Simulation summary

crystal, space group, system, method, remark, volume [Å³/atom], experiment
MgLaCu, C2/m, at 2 GPa, DFT (PBEsol), -, 22.7, -
La8As4Sb3P, I4/mmm, +3% uniaxial strain along [001], DFT (PBEsol), -, 30.9, -
Lu2S3 (lutetium sulfide), Pnma, -, DFT (r2SCAN), -, 20.4, -
alpha-AgGaO2, R-3m, -, r2SCAN+D3(BJ), -, 11.9, "AgGaO2 (Pna21): volume = 13.59 Å³/atom (293 K, diffraction)"
U2Nb, P6/mmm, -, DFT (PBEsol), -, 18.5, -
YPt2B2C, I4/mmm, +1% uniaxial strain along [001], PET-OMat-S (machine-learned potential), -, 13.0, -
Fe2Rh8Zn2SnPb3, I4/mmm, +0.8% uniaxial strain along [001], DFT (r2SCAN), -, 15.6, -
L10 AuCu, -, +0.8% uniaxial strain along [110], EAM (force field), doubtful: it relaxed to a cell whose proportions differ from the given one's by over 8%, 14.1, unstrained AuCu (P4/mmm): volume = 14.39 Å³/atom (diffraction)
wurtzite zinc telluride, -, -1% uniaxial strain along [11-20], DFT-LDA, -, 27.7, unstrained ZnTe (P63mc): volume = 27.59 Å³/atom (diffraction)
Sn3Ge2, Imm2, -, GFN1-xTB (tight binding), -, 28.9, -
SnW3Se5Te3, P3m1, -, r2SCAN+rVV10, -, 24.5, -
Ga2BiSb, P-4m2, P-4m2 order with 17% unlike pairs, DFT (r2SCAN), -, 30.4, -
Mn6Si, R-3m, -, HSEsol, "doubtful: the run may have ended in a false, metastable or unconverged electronic or spin state", 15.4, -
KSnSb, P63mc, -, DFT (r2SCAN), -, 36.9, volume = 35.89 Å³/atom (diffraction)
CdZn3Se3Te, Imm2, -, PET-MAD-S 1.6+D3(BJ) (machine-learned potential), -, 25.2, -
Hf2TiMo9, Immm, -, HSEsol, -, 15.9, -
Hg2Zn3S2Te3, R3m, +3% uniaxial strain along [1-100], DFT (PBEsol), -, 27.2, -
NpSbSe, P4/nmm, -, DFT (r2SCAN), -, 26.4, -
VWZn, P3m1, +2% biaxial strain in the (11-20) plane, DFT (PBEsol), -, 14.5, -
VMnFeMg, P42/mmc, -, DFT (PBEsol), doubtful, 12.6, -
Hf4AuGeC2, P-6m2, -1.5% biaxial strain in the (0001) plane, hybrid DFT (HSE06), -, 15.9, -
Ca4Rh2Au2CN, I4/mmm, -, DFT (r2SCAN), -, 19.3, -
TiAl2, I41/amd, -1.6% biaxial strain in the (100) plane, EAM (force field), -, 16.4, unstrained TiAl2 (Cmmm): volume = 16.09 Å³/atom (diffraction)
USi3 (uranium trisilicide), Pm-3m, -, r2SCAN+rVV10, -, 16.0, volume = 16.44 Å³/atom (diffraction)